DFT results

Ba2PbWO6 (I4/m, No. 87); DFT (PBEsol); orientationally averaged effective hole mass (harmonic average) 0.399 mₑ
AuScCl4 (C2/m, No. 12); PET-MAD-S 1.6+D3(BJ) (machine-learned potential); mean atomic volume 24.9 Å³ per atom
ordered MnGa0.6Al0.4 (C2/m, No. 12), no spin; DFT (r2SCAN); computed bandgap 0.00 eV
VTiCN (P4/mmm); GFN1-xTB (tight binding); mean atomic volume 8.8 Å³ per atom
titanium disulphide (P-3m1, No. 164), +3% biaxial strain in the (0001) plane; DFT-LDA; mean atomic volume 18.2 Å³ per atom [expt.: unstrained TiS2 (P-3m1): volume 19.14 Å³/atom (diffraction)]
ordered Hf0.5Zr0.5WMo (Imm2, No. 44); rev-vdW-DF2 (remark: doubtful: it includes the strain energy of another functional's geometry); ΔHf -0.14 eV atom⁻¹
Ag2YInS4 (I-4, No. 82); DFT-LDA; bulk modulus B 67 GPa
RuCoAl2 (Fm-3m, No. 225); DFT (PBEsol); mean atomic volume 12.3 Å³ per atom
K2AgTaS4 (Fddd); DFT (PBEsol); orientationally averaged effective hole mass (harmonic average) 1.283 mₑ
ordered W0.5Mo0.5VO5, sheet, -0.5% biaxial strain in its plane; DFT (PBE); max. atomic spin moment ms 0.888 Bohr magnetons; strain-induced change in total energy 0.264 meV/atom; mean in-plane 2D stress (positive = tensile) -0.130 N/m
HfSiC2 (P63mc, No. 186); HSE06@PBE; computed minimum direct energy gap 1.845 eV
Sr3Ge2As4 (P21/c, No. 14); DFT (PBEsol); a-axis lattice constant 7.591 Å; lattice constant b 18.41 Å; cell length c 7.448 Å; D_calc 4.861 g/cm^3; average nearest-neighbor distance ⟨dNN⟩ 2.666 Å; angle β between the conventional lattice vectors a and c 111.7 degrees [expt.: a = 7.625, b = 18.514, c = 7.47 Å (diffraction structure determination, on the paper's own axes)]